First-principles data

We ran LDA on MoOBr2 [No. 12] ((100) in-plane biaxial strain of +2.4%) and found that its density of electronic states g(E) within roughly 0.2 eV on either side of the Fermi level is 0.395 states/eV per atom, its strain energy per atom is 20.80 meV/atom and its mean in-plane stress σ_∥ (positive = tensile) is 6.483 GPa. We ran PBEsol+DMFT on Fe3Al2B2 [No. 65] and found that its largest long-lived d-shell local moment in the paramagnetic state is 0.618 Bohr magnetons, its maximum equal-time d-shell moment is 1.776 Bohr magnetons and its m*/m_band is 1.821. We ran PBEsol on Sc5Co4Ga [No. 123] (+0.8% uniaxial strain parallel to [100]) and found that its density of electronic states g(E) within roughly 0.2 eV on either side of the Fermi level is 0.512 states/eV per atom, its spin polarisation near the Fermi level is 14.05 %, its maximum local spin moment is 0.387 Bohr magnetons, its strain energy per atom is 0.310 meV/atom and its uniaxial stress σ (positive in tension) is 1.037 GPa. We ran PBEsol on La3Y3P2As4 [No. 5] (+3% uniaxial strain parallel to [010]) and found that its density of electronic states g(E) within roughly 0.4 eV on either side of the Fermi level is 0.167 states/eV per atom, its strain energy per atom is 7.137 meV/atom and its uniaxial stress σ (positive in tension) is 3.021 GPa. When B2PAs [No. 122] (+1.6% strain along [001], no Poisson relaxation) is calculated with PBEsol, the harmonic average of the effective mass of holes over crystal directions is 0.258 m_e, the strain energy per atom is 2.789 meV/atom and the uniaxial stress σ (positive in tension) is 4.893 GPa. We ran MACE-MPA-0 (machine-learned potential) on Hf4C3Se [Cmmm] and found that its incompressibility is 219 GPa. We ran rev-vdW-DF2 on GeBi2Te4 [No. 166] and found that its formation enthalpy is -0.2 eV atom⁻¹. In the lab, it shows a formation enthalpy of -149.8 kJ/mol, or -0.2218 eV/atom (powder, 298 K, EMF of concentration cells). When AgPSe [No. 62] ((001) in-plane biaxial strain of +0.8%) is calculated with MACE-MPA-0 (machine-learned potential), the mean atomic volume is 23 Å3/atom.